Simulation summary

crystal	space group	case	functional	result	experimental value
PbPtCl6	R-3m	-	r2SCAN+rVV10	chain binding energy 106 meV/Å	-
hexagonal B2Co3Lu	No. 191	-	PBEsol	ΔHf -0.59 eV per atom	-
monoclinic As2Ni	No. 15	-	derived from perturbation theory for the dielectric response (r2SCAN)	largest principal refractive index 5.19; average Born effective charge of Ni -2.29 e	-
Cs2RbSbO3	P213	temperature: 300	r2SCAN	phonon thermal conductivity κph in the direction where it is highest, from the Boltzmann equation with r2SCAN at room temperature 0.53 W/(m K); isotopically pure average lattice thermal conductivity at room temperature (r2SCAN, BTE) 0.53 W/(m K); 4ph scattering rate Γ_4ph normalised by the total rate for heat-carrying modes at room temperature (BTE with r2SCAN force constants) 22 %; MFP below which phonons contribute 50% of κ_lat at room temperature (r²SCAN, BTE) 13.2 nm	-
tetragonal CdGaInSe4	No. 82	-	r2SCAN+rVV10	frequency of the lowest Γ-point optical mode 60 cm^-1; highest Γ-point phonon frequency including LO–TO splitting 273 cm^-1	-
tetragonal AsCuSiZr	No. 129	-	r2SCAN	phonon-limited resistivity at room temperature along the most conductive direction (r2SCAN) 13.66 μΩ cm; r2SCAN electrical resistivity anisotropy ratio (max/min) 3.27; ρph(77 K) from Ziman's formula with r2SCAN 1.61 μΩ cm; r2SCAN relative temperature coefficient of the electron-phonon resistivity, d(ln ρ)/dT, at room temperature 0.40 % per K; r2SCAN Drude scattering time τ at room temperature 24.8 fs; r2SCAN plasma frequency 3.33 eV	-
CY2 electride	-	-	r2SCAN+rVV10	width of the energy window where the principal components of Re ε differ in sign 0.00 eV; C* (CIE L*C*h) 9; lightness L* 65; CIELAB red–green component 3; CIE b* 9; smallest principal plasma frequency ħω_p 1.73 eV	-
tetragonal CaSi4Y	No. 119	-	r2SCAN	ΔHf -0.49 eV per atom	-
tetragonal BF4Li	No. 82	-	r2SCAN	volume per atom 14.7 Å3/atom	BF4Li (P3121): volume 12.67 Å³/atom (200 K, diffraction)
trigonal GaI3Mg2Te2	No. 156	-	HSE06	computed electronic band gap 1.36 eV	-
D022 TaAl3	I4/mmm	-	r2SCAN	r2SCAN plasma frequency 1.93 eV; r2SCAN square-wire resistivity ρ (w = 8 nm, T = 300 K) 75.7 μΩ cm; ρph(77 K) from Ziman's formula with r2SCAN 1.92 μΩ cm; r2SCAN relative temperature coefficient of the electron-phonon resistivity, d(ln ρ)/dT, at room temperature 0.42 % per K; Drude relaxation time at room temperature 55.9 fs; r2SCAN electrical resistivity anisotropy ratio (max/min) 1.05	-
orthorhombic KLi4Sb4	No. 71	-	PBEsol	volume per atom 22.9 Å3/atom	-